## ordered ZrSe₁.₇₅S₀.₂₅, 2D form, lattice parameters set to Mo₄Se₇S values
DFT (PBE) results
theoretical energy band gap: 0.00 eV

## SrPb3 (Pm-3m), +1% biaxial strain in the (111) plane
DFT (PBEsol) results
theoretical energy band gap: 0.00 eV
expt.: unstrained SrPb3 (Pm-3m): band gap = 0 eV (a metal, no gap)

## β-cristobalite silicon(IV) oxide (Fd3̄m, No. 227), +1% (111) biaxial strain
PBE0@PBE results
theoretical energy band gap: 7.88 eV
expt.: unstrained SiO2 (amorphous, fused silica): band gap = 9.0 eV (298 K)

## La1 Lu1 Nb1 O8 Ta1 (P2, No. 3), -2% (010) biaxial strain
PBE0@PBE results
theoretical energy band gap: 6.21 eV

## caesium fluoride (CsF), 2D form
DFT (PBEsol) results
theoretical energy band gap: 4.46 eV

## anti-K2NiF4-type Ba₄As₂O
TASK results
theoretical energy band gap: 1.73 eV

## As1 P1 Sr1 Zn2 (P4mm, No. 99)
HSE03 results
theoretical energy band gap: 0.79 eV

## ε-FeSi (P213), -2% uniaxial strain along [001]
GW (G0W0@PBE) results
remark: doubtful: the step to a band edge, which was taken from another method's bands, may not hold here
theoretical energy band gap: 0.18 eV
expt.: unstrained FeSi (cubic B20, P213): band gap = 0.07 eV (single crystal, infrared reflectivity)

## Li1 O2 Sb1 (Pmma, No. 51)
HSE06@PBE results
theoretical energy band gap: 2.61 eV

## InGaPAs (P-4m2), +1.5% biaxial strain in the (001) plane
GW (G0W0@PBE) results
theoretical energy band gap: 0.92 eV

## Al1 As2 Ga3 N2 (P3m1, No. 156), pressurized to 10 GPa
WC results
theoretical energy band gap: 0.00 eV

## KLaTi2O6 (Amm2), -2% biaxial strain in the (001) plane
DFT (PBEsol) results
theoretical energy band gap: 1.86 eV

## Al1 Ge2 O6 Ta1 (Fm3̄m, No. 225)
HSE06@PBE results
theoretical energy band gap: 3.19 eV

## Cd5 Hg1 S3 Te3 (P3m1, No. 156), +2% (112̄0) biaxial strain
DFT (r2SCAN) results
theoretical energy band gap: 0.00 eV

## germanium(II) selenide (GeSe), 2D form, uniaxial strain ε_xx = +0.75%, x ∥ shortest lattice vector
HSE06@PBE results
theoretical energy band gap: 1.25 eV

## cubic K2SiF6 (Fm-3m)
DFT (PBEsol) results
theoretical energy band gap: 7.46 eV
expt.: optical gap = 9.6 eV (powder, 7.3 K, exciton peak in synchrotron VUV luminescence excitation spectrum)